O6 Pb2 Sn1 Ti1 (R3m, No. 160), at the lattice parameters of Pb$_{2}$ZrSnO$_{6}$; PBEsol+U; CBM effective mass: 0.55 m_0
Co1 Se1 (P6$_{3}$/mmc, No. 194); DFT-r2SCAN; DOS within ~0.2 eV of E$_{F}$: 0.806 states/eV per atom; mean Fermi speed: 3.323 10⁵ m/s
Ag1 Au2 (P6$_{3}$/mmc, No. 194); DFT-PBEsol; ΔE$_{f}$: 0.0 eV per atom
ordered Cd$_{0.5}$Hg$_{0.5}$S$_{0.5}$Te$_{0.5}$ (R3m, No. 160), under 0.5 GPa pressure; Stillinger-Weber (force field); minimum optical phonon frequency ω$_{min}$ at the Γ point (imaginary modes negative): 55.90 cm-1
N1 Zr1 (P6$_{3}$/mmc, No. 194), +1.6% equibiaxial strain in (0001); DFT-r2SCAN (remark: without LO-TO splitting); maximum zone-center phonon frequency (no LO-TO splitting): 620 cm-1
Mn2 Pb3 Sr2 Zn1 (I4mm, No. 107); DFT-PBEsol; calculated E$_{gap}$: 0.0 eV
Al1 In5 P6 (Cm, No. 8); MACE-MPA-0 (machine-learned potential); compression modulus: 73 GPa
Ge5 Si9 (R3m, No. 160); DFT-PBEsol (remark: doubtful); mean high-frequency relative permittivity: 14.55; static refractive index n(0) averaged over directions: 3.814
As1 Nb1 O6 Pb1 (P312, No. 149); HSE06@PBE; calculated E$_{g}$^dir: 2.630 eV
ordered In$_{0.5}$Ga$_{0.5}$S (P4/mmm, No. 123); DFT-PBEsol; compression modulus: 70 GPa
Ni1 O6 V2 (P-1, No. 2); DFT-HSE06; magnetic moment: 0.2 μB/atom
Co2ZrSi6 (P-3m1), -2% biaxial strain in the (11-20) plane; TPSS; calculated E$_{gap}$: 0.0 eV
C5 Ta1 Ti4 (I4/mmm, No. 139), -0.8% equibiaxial strain in (100); PET-MAD-S 1.6 (machine-learned potential); E$_{strained}$ − E$_{unstrained}$: 2.254 meV/atom; mean biaxial stress (tension positive): -4.356 GPa
B1 Ga2 N4 Sc1 (P3m1, No. 156); GW (G₀W₀@PBE); calculated E$_{g}$^dir: 3.553 eV
Cs$_{2}$AgBiCl$_{6}$ double perovskite, -3.6% biaxial (111) strain at constant perpendicular cell length; GLLB-SC; hole effective mass (harmonic mean over directions): 0.419 m_0
Ge3Sn (P-4m2), -1% biaxial strain in the (100) plane; DFT-PBE; DOS within ~0.2 eV of E$_{F}$: 0.062 states/eV per atom; E$_{strained}$ − E$_{unstrained}$: 1.929 meV/atom; mean biaxial stress (tension positive): -1.134 GPa
Au1 Cu1 Ga1 Ni1 (F-43m, No. 216); SevenNet-l3i5 (machine-learned potential); V/N: 14 Å^3/atom
α-quartz GeO2 (P3121); MACE-MPA-0 (machine-learned potential); V/N: 14 Å^3/atom [experiment: volume = 13.53 Å³/atom (diffraction)]
ordered LiCl$_{0.8}$Br$_{0.2}$ (I4/mmm, No. 139), under 8 GPa pressure; DFT-PBEsol; CBM effective mass: 0.41 m_0
ordered Mg$_{0.75}$Hg$_{0.25}$F$_{2}$ (C2/m, No. 12); SevenNet-l3i5 (machine-learned potential) (remark: without LO-TO splitting); maximum zone-center phonon frequency (no LO-TO splitting): 468 cm-1
antiperovskite Ca$_{3}$SbN, [110] axis strained uniaxially by +1%; DFT-PBE; V/N: 23 Å^3/atom [experiment: unstrained Ca3SbN (Pm-3m): volume = 22.87 Å³/atom (diffraction)]
Al1 N2 O1 Ta1 (C2/m, No. 12), +2.4% equibiaxial strain in (001); DFT-PBEsol; V/N: 12 Å^3/atom
Ge4 Hf1 O16 Si2 Sn1 (Cm, No. 8), -2% equibiaxial strain in (100); PET-OMAD-S (machine-learned potential); E$_{strained}$ − E$_{unstrained}$: 12.65 meV/atom; mean biaxial stress (tension positive): -10.71 GPa
Hf1 Ta3 (P-6m2, No. 187); RPBE; DOS within ~0.2 eV of E$_{F}$: 1.459 states/eV per atom; mean Fermi speed: 3.315 10⁵ m/s
ordered GeS$_{0.5}$Te$_{0.5}$ (Pm, No. 6), +1.6% equibiaxial strain in (001); PET-OMat-S (machine-learned potential); V/N: 28 Å^3/atom
Nb1 S1 Se1 (P-3m1, No. 164), P-3m1 ordered phase, 10% dissimilar pairs; GFN1-xTB (tight binding); DOS within ~0.4 eV of E$_{F}$: 1.022 states/eV per atom; energy relative to the P-6m2 ordering with 30% unlike pairs: 43.18 meV/atom
Ge1 Si5 (P3m1, No. 156); DFT (LDA); ΔE$_{f}$: 0.0 eV per atom
Pb2ZrTiO6 (Pmm2); DFT-PBE (remark: doubtful); CBM effective mass: 1.01 m_0
Co1 Cu1 Ni2 (P2/m, No. 10), -1.2% equibiaxial strain in (010); DFT-PBE; magnetic moment: 0.7 μB/atom
Si2GeO6 (C2), +1% uniaxial strain along [010]; DFT-PBE; CBM effective mass: 0.55 m_0
ordered W$_{0.6}$Mo$_{0.4}$ (C2/m, No. 12), -2% equibiaxial strain in (010); EAM (force field); V/N: 15 Å^3/atom
Co7 Fe1 (P4/mmm, No. 123); DFT-PBE; a-axis lattice constant: 2.497 Å; unit-cell parameter c: 14.23 Å; mass per unit volume: 8.771 g/cm³; nearest-neighbor distance averaged over all atoms: 2.480 Å